Simulation summary

Within HSE06@PBE, a sheet of WMoSe₄ (C2/m) (3 monolayers) is found to have a theoretical band gap of 1.46 eV. Experiment gives Mo0.5W0.5Se2 (monolayer, P63/mmc) an optical gap of 1.65 eV (monolayer, 12 K, photoluminescence).
Within DFT (PBE), the RuIn₃ (001) surface (P4₂/mnm) (slab thickness = 7.2 Å) is found to have a theoretical band gap of 0.00 eV.
the CrB-type vanadium monoboride (001) surface (Cmcm) (slab thickness = 10.4 Å) was studied in DFT (PBE), where its theoretical band gap equals 0.00 eV. In experiments on bulk VB (Cmcm), the band gap is 0 eV (metallic, no gap).
Within HSE06@PBE, the quartz-type germania (0001) surface (slab thickness = 9.6 Å) is found to have a theoretical band gap of 5.11 eV. In experiments on bulk GeO2 (hexagonal, quartz type, P3121), the band gap is 6.6 eV.
the In₂CS (112̄0) surface (P3m1) (slab thickness = 3.8 Å) was studied in HSE03, where its theoretical band gap equals 1.63 eV.
The (010) surface of Ta2VW3 (Cmmm) (9.0 Å film) was studied in DFT (PBEsol), where its theoretical band gap equals 0.00 eV.
Within PBE0@PBE, the (010) surface of In3AlGaAs5 (Cm) (6.3 Å film) is found to have a theoretical band gap of 1.51 eV.
Within HSE06@PBE, a (010) film of GaAl₂P₃ (~12 Å slab cut parallel to the {110} planes of the cubic parent structure) is found to have a theoretical band gap of 1.96 eV.
the Ti₄Al₂CN (101̄0) surface (P3̄m1) (slab thickness = 13.0 Å) was studied in DFT (LDA), where its theoretical band gap equals 0.00 eV.
Within BLYP, Sc₃InGa₂N₆ (Cm) is found to have a theoretical band gap of 1.38 eV.
Within HSE06@PBE, PbZrS₃ (Pnma) is found to have a theoretical band gap of 1.87 eV.
Within PBE+D3(BJ), a sheet of niobium oxide diiodide (C2) (number of layers: 1) is found to have a theoretical band gap of 0.81 eV. In experiments on NbOI2 (C2), the optical gap is 1.74 eV (nanostructure, 100 nm, optical absorption).
Within DFT (r2SCAN), MnCoB2 (Pmc21) is found to have a theoretical band gap of 0.00 eV.
Within GLLB-SC, the GaAlN₂ (100) surface (Pmn2₁) (slab thickness = 4.7 Å) is found to have a theoretical band gap of 3.88 eV.
A sheet of WReS₃Te (P2₁/m) (2 monolayers) was studied in DFT (r2SCAN), where its theoretical band gap equals 0.00 eV.
GaScAl₂O₆ (R3) was studied in GW (G0W0@PBE), where its theoretical band gap equals 6.78 eV.
Within DFT (LDA), the HfZrC₂ (112̄0) surface (R3̄m) (slab thickness = 6.6 Å) is found to have a theoretical band gap of 0.00 eV.
YSc2N3 (Immm) was studied in HSEsol, where its theoretical band gap equals 0.84 eV.
Within DFT (PBEsol), the (11-20) surface of AlBNSb (R3m) (5.1 Å film) is found to have a theoretical band gap of 0.00 eV.
Within PBE0@PBE, the Mg₆SeTe₅ (101̄0) surface (P3̄m1) (slab thickness = 7.1 Å) is found to have a theoretical band gap of 2.37 eV.
the tantala (010) surface (Pmmn) (slab thickness = 19.5 Å) was studied in HSE06@PBE, where its theoretical band gap equals 2.79 eV. In experiments on bulk Ta2O5 (phase not stated), the band gap is 4.0 eV.
Within LDA+U, DyNiSb (F4̄3m) is found to have a theoretical band gap of 0.00 eV. Experiment gives it a band gap of 0.13 eV (quoted experiment).
Within DFT (PBE), BAl₃N₄ (Cm) is found to have a theoretical band gap of 4.28 eV.
Within DFT (r2SCAN), rock-salt strontium sulfide is found to have a theoretical band gap of 2.83 eV. Experimentally, it has a band gap of 4.1 eV.